First-principles data

Ti3TaMn4 [Fmmm]; DFT (PBEsol); DOS near EF (about ±0.4 eV): 1.044 states/eV per atom; shear modulus (VRH average): 90.99 GPa; polycrystalline Young's modulus (Hill): 239.1 GPa; max. Γ phonon freq. (computed cell): 303.9 cm-1; E − E(Pmmm ordering): -4.391 meV atom⁻¹; VRH Poisson's ratio: 0.314
Ag8In3Au [R3m]; HSEsol (remark: doubtful: the k-mesh, or the interpolation on it, may be too coarse); DOS near EF (about ±0.4 eV): 0.312 states/eV per atom
MgCoNi3O8 [R-3m], +1.5% biaxial strain in the (11-20) plane; r²SCAN+rVV10; DOS near EF (about ±0.4 eV): 0.646 states/eV per atom; strain energy: 3.327 meV atom⁻¹; mean in-plane stress σ∥ (positive = tensile): 3.526 GPa
Cu3ZnAl2 [Imma], -3.6% biaxial strain in the (001) plane; DFT (PBEsol); DOS near EF (about ±0.4 eV): 0.196 states/eV per atom; strain energy: 29.59 meV atom⁻¹; mean in-plane stress σ∥ (positive = tensile): -10.85 GPa
HfTaSe3Te [Pm]; optB88-vdW; DOS near EF (about ±0.4 eV): 0.457 states/eV per atom
Cu6InO8 [Fm-3m]; WC; DOS near EF (about ±0.4 eV): 0.454 states/eV per atom
ferberite (iron tungstate) [P2/c], +2.25% biaxial strain in the (001) plane; MVS; DOS near EF (about ±0.4 eV): 0.447 states/eV per atom; near-EF spin polarization: -99.54 %; largest local magnetic moment (spin contribution): 3.758 μB; vs measured: FeWO4 (P2/c): ordered moment 4.75 μB (for Fe, at 30 K, by neutron diffraction, on a powder)
Sc3IrGaAl2SnGe [Ima2]; DFT (r2SCAN); DOS near EF (about ±0.4 eV): 0.310 states/eV per atom
MnRu4Pb3 [I4/mmm], +1.6% biaxial strain in the (001) plane; DFT (r2SCAN); DOS near EF (about ±0.4 eV): 0.659 states/eV per atom; largest local magnetic moment (spin contribution): 4.106 μB; strain energy: 7.381 meV atom⁻¹; mean in-plane stress σ∥ (positive = tensile): 4.330 GPa
Cu4PbSiS4Se2 [Cm], -3.6% biaxial strain in the (001) plane, other dimensions held; DFT-LDA; DOS near EF (about ±0.4 eV): 0.283 states/eV per atom
Ba5SrLa2In8 [I4/mmm]; vdW-DF; DOS near EF (about ±0.4 eV): 0.724 states/eV per atom
Hf2TiIrO8 [C2/m], -3% biaxial strain in the (001) plane; DFT (PBEsol); DOS near EF (about ±0.4 eV): 0.401 states/eV per atom; near-EF spin polarization: -29.29 %; largest local magnetic moment (spin contribution): 0.563 μB; strain energy: 17.93 meV atom⁻¹; mean in-plane stress σ∥ (positive = tensile): -7.931 GPa